Calculated properties

Crystal  Symmetry  Case  Method  Remark  Atomic volume [Å3/atom]  experiment
K2Ag2GeSe4  Fddd, #70  -  DFT-r2SCAN  -  28  -
InAl3O6  Cm, #8  -  PET-OMat-S (machine-learned potential)  -  11  -
4H-SiC  P63mc  started as P63mc (form 2)  DFT (LDA)  -  10  SiC (24-layer polytype, R3m): volume 10.37 Å³/atom (diffraction)
Ba3ZrSn2O9  P4/mmm, #123  at 8 gigapascals  PET-OMat-S (machine-learned potential)  -  14  -
ScOH  Fddd, #70  at 9 gigapascals  PET-OMAD-S (machine-learned potential)  -  10  -
SrAsFeSnO6  R3, #146  -  PET-OMat-S (machine-learned potential)  -  13  -
SbGaB2N4  Amm2, #38  -  DFT (LDA)  -  10  -
Pb2Sn4S3Se3  P2/m, #10  under biaxial strain of -0.8% in the (001) plane  DFT-PBE  -  27  -
Zr3HfO8  Pmm2, #25  -0.75% uniaxial deformation along [100]  DFT-PBEsol  -  11  -
chalcopyrite MgSiAs2  I-42d  -  revPBE+D3  -  24  -
NbMoN2  P-6m2, #187  -  DFT-r2SCAN  -  10  -
CdAs2O6  P-31m  -0.75% biaxial strain in the (0001) plane  PET-MAD-S 1.6+D3(BJ) (machine-learned potential)  -  11  unstrained CdAs2O6 (P-31m): volume 10.91 Å³/atom (293 K, diffraction)
In2MgHfSe4  P-3m1  -  DFT-PBEsol  -  26  -
Tl2SiSe3  P-1, #2  -  PET-OMAD-S (machine-learned potential)  -  28  -
SnSi7  P-43m, #215  +0.5% uniaxial deformation along [110]  DFT-PBEsol  -  22  -
Pt  Fm-3m  -  EAM (force field)  -  15  volume 15.08 Å³/atom (diffraction)
hcp Hf  P63/mmc  -  SevenNet-0 (machine-learned potential)  -  22  volume 22.38 Å³/atom (diffraction)
SiGe5P8  Pm, #6  at 2 gigapascals  DFT-PBE  -  22  -
Sb2TeSe  R-3m, #166  -  optB88-vdW  doubtful: it relaxed to a cell whose proportions differ from the given one's by over 8%  30  -
GaBAs2  R3m, #160  -  PET-MAD-S 1.6 (machine-learned potential)  -  18  -
calcite-type gallium orthoborate  -  -  PET-MAD-S 1.6 (machine-learned potential)  -  9  volume 8.53 Å³/atom (100 K, diffraction)
Sr2HfSnO6  P4/mmm  -  DFT-r2SCAN  -  14  -
La2ScAlO6  I4/m, #87  under biaxial strain of +2% in the (001) plane  DFT-r2SCAN  -  12  -
Ti4Al2CN  P-3m1, #164  under biaxial strain of -0.5% in the (0001) plane  SevenNet-0 (machine-learned potential)  -  14  -